We ran DFT (r2SCAN) on a (132)-oriented orthorhombic Ca$_6$PtAg$_5$ surface [Cmmm] and found that its electron work function is 2.92 eV.
When monoclinic Ag$_2$ZnSiTe$_2$Se$_2$ [C2] is calculated with r2SCAN+rVV10, the calculated bandgap energy is 0.74 eV.
When orthorhombic La$_3$GaSe$_6$ [Cmc2$_1$] is calculated with HSEsol, the calculated direct gap E$_g$^dir is 2.45 eV, the crystal density is 5.56 g/cm^3 and the decomposition energy (negative if stable) is 14 meV/atom.
We ran DFT (r2SCAN) on tetragonal Li$_2$ZnSnTe$_4$ [I-42m] and found that its bulk modulus B$_0$ is 29 GPa.
When a (111)-oriented cubic Er$_6$Cu$_{16}$Al$_7$ surface [Fm-3m] is calculated with DFT (r2SCAN), the specific surface energy is 1.61 J m-2.
When Co5SiB2 [I4/mcm] is calculated with DFT (r2SCAN), the ΔH$_f$ is -0.25 eV atom⁻¹.
When monoclinic Mn$_{15}$SnO$_4$F$_{24}$ [Cm] is calculated with r2SCAN+U, the shear modulus of elasticity is 32 GPa and the Young's modulus is 87 GPa.
When kesterite-type copper zinc germanium sulfide is calculated with DFT (r2SCAN), the calculated direct gap E$_g$^dir is 0.98 eV. Measurements on Cu2ZnGeS4 (I-4) find a band gap of 2.07 eV (300 K, optical transmission).
When a dilute Be solute in Nb5B6 [Cmmm] is calculated with DFT (r2SCAN), the beryllium heat of solution is -0.40 eV, the Be solution enthalpy at saturation is 0.06 eV and the ΔV$_{rel}$(Be) is 2.5 Å³.
We ran DFT (r2SCAN) on CaAlSiO4F [C2/c] and found that its bulk modulus B$_0$ is 140 GPa.
We ran DFT (r2SCAN) on a (103)-oriented tetragonal MnFe$_2$Ga$_3$ surface [P4/mmm] (slab: large) and found that its H adsorption energy (r2SCAN) is -0.39 eV, its O adsorption energy (r2SCAN) is -0.56 eV and its r2SCAN adsorption energy of H relative to that of O is 0.17 eV.
When a (110)-oriented monoclinic CdGa$_2$Se$_2$S$_2$ surface [C2] is calculated with DFT (r2SCAN) (remark: may be polar), the specific surface energy is 0.49 J m-2.